First-principles data

half-Heusler HfIrBi
functional: PBEsol
incompressibility: 151 GPa

ordered MoSn1.5Si0.5 (Fmm2)
functional: r2SCAN
crystal density: 8.204 g/cc
mean NN distance: 2.777 Å
unit-cell edge length a: 5.356 Å
unit cell dimension b: 9.195 Å
lattice constant c: 9.471 Å
⟨d⟩ from the Si site to its 15 NNs: 3.212 Å

alpha-Sr2VO4 (I4/mmm)
functional: PBEsol
electronic DOS in a window of about ±0.2 eV centered on the Fermi energy: 0.331 states/eV per atom
spin polarization near EF: 83.20 %
maximum atom-resolved spin moment: 0.605 μB

ScGaN2 (R-3m), -2% uniaxial strain along [0001]
functional: r²SCAN+rVV10
average volume per atom: 10.2 Å³ per atom

Hf2GaC (R-3m), lattice fixed to that of Ti2GaC
functional: r2SCAN
electrical resistivity at 300 K: 13.4 μΩ-cm

ordered Si0.5Sn0.5 (P63mc), -1% biaxial strain parallel to (0001)
functional: HSE06
remark: without LO-TO splitting
top zone-centre optical mode: 364 1/cm

W6B3C (Amm2)
functional: MS-B86bl
average volume per atom: 11.4 Å³ per atom

zirconium carbosulfide (R3m)
functional: SCAN
calculated electronic band gap: 0.00 eV
observed: Zr2CS (211 MAX phase, hexagonal, P63/mmc): band gap = 0 eV (metallic, no gap)

SrAlPd2Ga (I-4m2)
functional: r2SCAN
E_form: -0.72 eV per atom

VTlF3 (Pm-3m)
functional: PBEsol
G_VRH: 20.90 GPa
Hill-averaged Young's modulus: 57.87 GPa
maximum atom-resolved spin moment: 2.312 μB
Poisson's ratio (Hill): 0.384
polycrystalline longitudinal sound velocity: 3.903 km s⁻¹
transverse acoustic velocity vT in polycrystalline form: 1.693 km s⁻¹

PdMnO2 (R-3m)
functional: PBEsol
remark: doubtful; without LO-TO splitting
top zone-centre optical mode: 661 1/cm

LaPdGeO (P4/nmm)
functional: HSE06
calculated electronic band gap: 0.00 eV